DFT results

- Co3Pd2 (P4/mmm), with the lattice vectors of Co3Ni2: PBEsol+SOC magnetic moment per atom 1.13 Bohr magnetons per atom
- L21 VCo2Si: DFT (LDA) electronic density of states near the Fermi level (within about 0.2 eV) 1.271 states/eV per atom, mean Fermi velocity ⟨vF⟩ 1.814 10⁵ m/s, spin polarization near EF -20.49 %, highest spin magnetic moment among all atomic sites 0.715 μ_B
- chalcopyrite MgGeAs2, (100)-plane biaxial strain: +2.4%, cell clamped out of plane: DFT (r2SCAN) reciprocal of the direction-averaged inverse hole effective mass 0.173 mₑ, energy relative to the unstrained structure 10.88 meV/atom, average in-plane stress (tensile positive) 2.869 GPa
- RuCo2Ni2 (C2/m): vdW-DF2 magnetic moment per atom 0.91 Bohr magnetons per atom
- ordered La2Ni3RhSi0.5Ge3.5 (I-42m): DFT (PBEsol) formation enthalpy -0.80 eV per atom
- Ba2PdNiSb2 (P-6m2): MACE-MPA-0 (machine-learned potential) formation enthalpy -0.75 eV per atom
- ordered LaAu2ZnAl0.5Ga0.5 (C222), shear strain of +3.6% between the [100] and [010] directions: DFT (r2SCAN) average nearest-neighbour interatomic distance 2.719 Å, longest La bond length in the first coordination shell 3.572 Å
- TiCo5 (F-43m), +0.75% biaxial strain in the (001) plane: DFT (PBEsol) theoretical density 8.300 g/cm3, average nearest-neighbour interatomic distance 2.412 Å, shortest bond length from Co to its first coordination sphere 2.280 Å, longest Co bond length in the first coordination shell 2.813 Å, strain perpendicular to the (001) plane -0.725 %
- Fe2S3N (C2/m), C2/m site ordering, fraction of unlike pairs = 50%: DFT (r2SCAN) theoretical density 5.150 g/cm3, average nearest-neighbour interatomic distance 1.991 Å, unit cell dimension a 8.569 Å, unit cell dimension b 6.367 Å, length of lattice vector c 6.742 Å, conventional-cell β 128.9 degrees
- RuAl2 (I4/mmm), -1% uniaxial strain along [110]: PET-OMAD-S+D3(BJ) (machine-learned potential) atomic volume 13.2 Å³/atom
- Zr2TiGe2 (P4/mbm): DFT (r2SCAN) theoretical density 6.757 g/cm3, average nearest-neighbour interatomic distance 2.673 Å, unit cell dimension a 6.973 Å, length of lattice vector c 3.796 Å, average of the 9 shortest interatomic distances from the Ge site 2.767 Å
- Co3P2O8 (P-1): DFT (PBEsol) atomic volume 11.1 Å³/atom; vs measured: Co3P2O8 (P21/c): volume = 12.29 Å³/atom (diffraction)